crystal & symmetry & system & theory & remark & average electron effective mass [m_0] & experiment \\
\hline
HfWO5 & Pmm2 & +2% biaxial strain in the (001) plane, other dimensions held & r2SCAN & - & 0.84 & - \\
GaAlP2 & P3m1 & +1% uniaxial strain along [0001] & PBE & - & 0.30 & - \\
hexagonal Al$_{2}$SeTe & P$\bar{6}$m2 & +1.5% [11$\bar{2}$0]/[0001] shear strain & PBE+D3(BJ) & doubtful & 0.44 & - \\
rhombohedral AlO$_{3}$Sc & R3c & - & r2SCAN & doubtful & 2.72 & - \\
cubic C$_{4}$SiSn$_{3}$ & P$\bar{4}$3m & -0.5% (001) biaxial strain & RPBE & - & 0.44 & - \\
rhombohedral OSeSr$_{2}$ & R$\bar{3}$m & constrained to the Sr$_{2}$OTe lattice & PBE & - & 0.27 & - \\
tetragonal AlCuSe$_{4}$Si & I$\bar{4}$ & - & rSCAN & - & 0.22 & - \\
tetragonal O$_{8}$ScSi$_{2}$Ta & I$\bar{4}$m2 & +1.5% (110) biaxial strain, out-of-plane dimension fixed & rSCAN & doubtful & 1.75 & - \\
In3AlP4 & P-43m & +2.4% biaxial strain in the (001) plane & r2SCAN & - & 0.12 & - \\
PbNb2O6 & R3 & -1% biaxial strain in the (0001) plane & PBEsol & doubtful & 4.65 & - \\
orthorhombic O$_{7}$TaY$_{3}$ & C222$_{1}$ & uniaxial [010] strain of +1% & optB88-vdW & - & 1.14 & - \\
trigonal Al$_{4}$BInN$_{6}$ & P3m1 & - & PBE & - & 0.49 & - \\
TaPO5 & C2/c & - & PBEsol & - & 0.83 & - \\
monoclinic O$_{8}$Si$_{3}$Zr & C2/m & - & r2SCAN & - & 1.30 & - \\
tetragonal O$_{4}$SiZr & I$\bar{4}$m2 & - & LDA & doubtful & 1.07 & - \\
Y2Si2O7 & P21/m & +1% uniaxial strain along [100] & PBE & - & 0.48 & - \\
β-ClCu & - & uniaxial [1$\bar{1}$00] strain of +0.8% & RPBE & - & 0.25 & unstrained ClCu (F-43m): electron mass = 0.43 m_e (experimental value from a literature table) \\
orthorhombic Al$_{2}$Se$_{4}$Sr & Cccm & constrained to the SrGa$_{2}$Se$_{4}$ lattice & r2SCAN & doubtful & 0.23 & - \\
tetragonal O$_{6}$Pb$_{2}$SnTi & P4/mmm & - & PBE & doubtful & 0.72 & - \\
rhombohedral O$_{3}$SbSc & R$\bar{3}$ & - & MS2 & - & 0.74 & - \\
tetragonal Ca$_{2}$O$_{6}$TiZr & P4/mmm & - & PBEsol & doubtful & 0.65 & - \\
monoclinic Ge$_{7}$Se$_{8}$Sn & Cm & - & rVV10 & - & 0.25 & - \\
orthorhombic AlNbO$_{4}$ & Imm2 & - & GLLB-SC & doubtful & 1.79 & - \\
hexagonal Se$_{2}$SnZn & P$\bar{6}$m2 & - & PW91 & - & 0.57 & - \\
Sc2InGaSe6 & R3 & +1% biaxial strain in the (0001) plane & GLLB-SC & - & 0.48 & - \\
monoclinic S$_{2}$SnSr & P2$_{1}$/c & constrained to the BaSnS$_{2}$ lattice & PBE & - & 0.29 & - \\
orthorhombic AlB$_{5}$N$_{6}$ & Amm2 & - & GFN1-xTB (tight binding) & doubtful: it relaxed to a cell whose proportions differ from the given one's by over 8% & 1.12 & - \\
orthorhombic O$_{6}$Sn$_{5}$Zn & Pmm2 & uniaxial [010] strain of -2% & PBE+D3(BJ) & - & 0.49 & - \\
hexagonal Al$_{2}$S$_{3}$ & P6$_{1}$ & under 2 GPa & LDA & - & 0.58 & - \\
trigonal Al$_{4}$AsGa$_{4}$P$_{7}$ & P3m1 & uniaxial [0001] strain of -1% & PBE+D3 & - & 0.19 & - \\
orthorhombic GeH$_{3}$LiO$_{3}$ & Pna2$_{1}$ & - & PBE+D3(BJ) & - & 1.03 & - \\
rhombohedral IMg$_{2}$P & R3m & - & r2SCAN+D3(BJ) & - & 0.22 & - \\